Simulation summary

Crystal & Space group & Theory & Result & experimental value \\
\hline
Th$_2$Ni$_4$ZnSi$_3$ & P$\bar{4}$m2, #115 & r2SCAN & n(Th 6d) per atom summed over filled states 3.1; occupied Th 6d band center relative to the Fermi level -2.89 eV; n(Th 5f) per atom summed over filled states 0.6; occupied Th 5f band center relative to the Fermi level -1.94 eV; n(Ni 3d) per atom summed over filled states 8.9; occupied Ni 3d band center relative to the Fermi level -2.20 eV & - \\
Sc$_2$AgIn$_5$ & Pbam, #55 & r2SCAN & n(In 5p) per atom summed over filled states 2.2; occupied In 5p band center relative to the Fermi level -3.23 eV & - \\
WMoC2 & Pmm2 & r2SCAN & Bader partial charge averaged over W sites 1.50 e; Bader partial charge averaged over Mo sites 1.32 e; Bader partial charge averaged over C sites -1.41 e & - \\
YScIr & Pnma, #62 & r2SCAN & n(Y 4d) per atom summed over filled states 2.0; occupied Y 4d band center relative to the Fermi level -2.23 eV; n(Sc 3d) per atom summed over filled states 1.8; occupied Sc 3d band center relative to the Fermi level -2.18 eV; n(Ir 5d) per atom summed over filled states 8.2; occupied Ir 5d band center relative to the Fermi level -2.80 eV & - \\
Rb2FeF5 & Pnma & HSE06 & calculated band-gap energy 5.2 eV & - \\
Ti$_2$NiAl & I4/mmm, #139 & r2SCAN & CIELAB lightness L* 76; CIE a* 0.00; CIELAB b* -3; C* (CIELAB color) 3 & - \\
LaNiRhZn & R3m, #160 & r2SCAN & plasma energy 4.53 eV; root mean square (RMS) electron velocity on the Fermi surface 4.97 ×10⁵ m/s; ρ$_{0λ}$ product 12.4 ×10⁻¹⁶ Ω m²; minimum plasma frequency 3.20 eV; maximum plasma energy ħω_p 5.06 eV; ρ × λ (best axis) 10.2 ×10⁻¹⁶ Ω m² & - \\
Cs$_2$K$_2$HgBi$_2$ & R$\bar{3}$m, #166 & r2SCAN+rVV10 & effective mass of electrons in the (001) plane 0.31 m0; electron effective mass m$_e$* along the c direction 0.17 m0 & - \\
Ca2Ag5F12 & P-1 & HSE06 & calculated smallest direct gap 1.81 eV & - \\
MgIr$_2$O$_6$ & P4$_2$/mnm, #136 & r2SCAN & mean atoms-in-molecules (AIM) basin volume for Mg 4.4 Å³; mean atoms-in-molecules (AIM) basin volume for Ir 11.4 Å³; mean atoms-in-molecules (AIM) basin volume for O 11.3 Å³ & - \\
PbIrBr$_6$ & C2/m, #12 & r2SCAN+rVV10 & plasma energy 1.40 eV; root mean square (RMS) electron velocity on the Fermi surface 2.23 ×10⁵ m/s; ρ$_{0λ}$ product 59.2 ×10⁻¹⁶ Ω m²; minimum plasma frequency 0.59 eV; maximum plasma energy ħω_p 2.14 eV; ρ × λ (best axis) 26.8 ×10⁻¹⁶ Ω m² & - \\
La3AcRu & C2/m & r2SCAN & ε″ (interband, 0.5 eV) 79; ε″ (interband, 0.75 eV) 53; ε″ (interband, 1 eV) 41; ε″ (interband, 1.25 eV) 32; ε″ (interband, 1.5 eV) 25; ε″ (interband, 2 eV) 21 & - \\
ScMgPd$_4$Sn$_2$ & R$\bar{3}$m, #166 & r2SCAN & electric field gradient V$_{zz}$ at Sc -0.03 ×10²¹ V/m²; electric field gradient V$_{zz}$ at Mg 0.12 ×10²¹ V/m²; magnesium electric field gradient (EFG) asymmetry parameter 0.00; absolute value of eQV_zz/h at the magnesium nucleus 0.555 MHz; Mg NQR frequency ν$_{NQR}$ (highest line) 0.166 MHz & - \\
YNi$_2$In$_5$ & Immm, #71 & r2SCAN & reflectance dip wavelength 480 nm; reflectivity at the dip wavelength 56 % & - \\
HI & C2/c & r2SCAN+rVV10 & m$_h$ at 2° to the (001) plane normal 0.52 m0; m$_h$* (∥ b) 2.5 m0; effective hole mass along a direction 2° from the a axis 2.6 m0 & - \\
TlMnFe2Br8 & Cm & r2SCAN+U+rVV10 & magnetic moment at the Mn site -4.46 Bohr magnetons & - \\
Ba$_2$NiCu$_3$Si$_2$ & P3m1, #156 & r2SCAN & Bader partial charge averaged over Ba sites 1.15 e; Bader partial charge averaged over Ni sites -0.50 e; Bader partial charge averaged over Cu sites -0.32 e; Bader partial charge averaged over Si sites -0.41 e & - \\
KGd(CO3)2 & C2/c & r2SCAN & mean atomic spin moment of gadolinium including its induced spin density 7 Bohr magnetons & - \\
BaMg$_9$In$_2$ & I4$_1$/amd, #141 & r2SCAN & nearest-neighbour bond length d(Mg–In) 3.00 Å; nearest-neighbour bond length d(Ba–Mg) 3.84 Å & - \\
LiSr$_2$C$_3$H & P4/mbm, #127 & r2SCAN & formation energy per atom -0.3 eV/atom & - \\
EuH$_2$ (europium(II) hydride) & Pnma, #62 & r2SCAN & compression modulus 45 GPa & bulk modulus 39.9 GPa (powder, compression in helium) \\
ZrNb2AlB8 & P6/mmm & r2SCAN & spectral width of the hyperbolic regime 0.00 eV; mean imaginary part of the interband dielectric function from 800 to 2500 nm 30 & - \\
InGeAsS & P3m1, #156 & r2SCAN+rVV10 & n(As 4s) per atom summed over filled states 1.7; centroid of the occupied As 4s PDOS (E$_{VBM}$ = 0) -10.57 eV; n(As 4p) per atom summed over filled states 3.3; centroid of the occupied As 4p PDOS (E$_{VBM}$ = 0) -3.03 eV; n(S 3p) per atom summed over filled states 4.6; centroid of the occupied S 3p PDOS (E$_{VBM}$ = 0) -3.73 eV & - \\
Ca$_5$(AsO$_4$)$_3$F (calcium arsenate fluoride) & P$\bar{1}$, #2 & r2SCAN & pressure derivative of the band gap 46.2 meV/GPa; calculated dE_g/d ln V -3.67 eV; calculated volume deformation potential of the minimum direct band gap -3.25 eV; bulk modulus B 79.4 GPa & - \\